First-principles data

When magnesium aluminum boride (Mg4AlB10) (P6/mmm) is calculated with r2SCAN, the atomic volume is 9.3 Å3/atom. We ran r2SCAN+U on copper palladium fluoride (CuPdF4) (P21/c) and found that its atomic volume is 13.0 Å3/atom. We ran r2SCAN on beryllium aluminum boride (BeAlB) (F-43m) and found that its atomic volume is 10.1 Å3/atom. When LaInAl (Immm) is calculated with r2SCAN, the atomic volume is 27.6 Å3/atom. We ran r2SCAN on the Sc-Co-Ga compound Sc3CoGa2 (Pnma) and found that its atomic volume is 18.6 Å3/atom. When lithium copper neptunium sulfide (Li2CuNpS4) (P2/m) is calculated with r2SCAN, the atomic volume is 18.4 Å3/atom. When AuO (C2/m) is calculated with r2SCAN+rVV10, the atomic volume is 14.9 Å3/atom. We ran r2SCAN+U+rVV10 on francium vanadium chloride (FrVCl3) (P63/mmc) and found that its atomic volume is 27.7 Å3/atom. When LiCe2Ir4Si3 (P-4m2) is calculated with r2SCAN, the atomic volume is 17.0 Å3/atom. When Nb3WSe2S6 (Imm2) is calculated with r2SCAN+rVV10, the atomic volume is 19.8 Å3/atom. We ran r2SCAN on Tl3Y(BO3)2 (P-3m1) and found that its atomic volume is 15.9 Å3/atom. When cesium actinium plutonium oxide (Cs2AcPuO6) (Fm-3m) is calculated with r2SCAN+U, the atomic volume is 18.6 Å3/atom. We ran r2SCAN on Ho3Cu4Si4 (Immm) and found that its atomic volume is 16.4 Å3/atom. When tungsten molybdenum silicide (W2Mo3Si3) (Ibam) is calculated with r2SCAN, the atomic volume is 14.2 Å3/atom. When the Y-Al compound YAl11 (I41/amd) is calculated with r2SCAN, the atomic volume is 17.7 Å3/atom. When C9H7BrO2 (P1) is calculated with r2SCAN+rVV10, the atomic volume is 9.9 Å3/atom. Experimentally, C9H7BrO2 (P1) has a volume of 10.38 Å³/atom (100 K, diffraction). When Ba5Au2Zn (I4/mcm) is calculated with r2SCAN, the atomic volume is 39.8 Å3/atom. When KLa5C2Cl10 (P21/c) is calculated with r2SCAN+rVV10, the atomic volume is 26.4 Å3/atom. Experimentally, it has a volume of 26.64 Å³/atom (diffraction). We ran r2SCAN on the Y-Mg compound Y3Mg (P4/mmm) and found that its atomic volume is 30.8 Å3/atom. We ran r2SCAN+rVV10 on PtGeSe3 (C2/m) and found that its atomic volume is 24.7 Å3/atom. When Chevrel phase HoMo6S8 is calculated with r2SCAN, the atomic volume is 18.1 Å3/atom. As measured, HoMo6S8 (R-3) has a volume of 17.87 Å³/atom (diffraction). We ran r2SCAN on actinium uranium plutonium oxide (AcUPu2O8) (Pmmm) and found that its atomic volume is 13.9 Å3/atom. We ran r2SCAN on potassium lithium oxide (KLi3O2) (P21/c) and found that its atomic volume is 11.4 Å3/atom. When the Hf-Ni-Rh compound Hf4Ni3Rh (Pmm2) is calculated with r2SCAN, the atomic volume is 16.5 Å3/atom.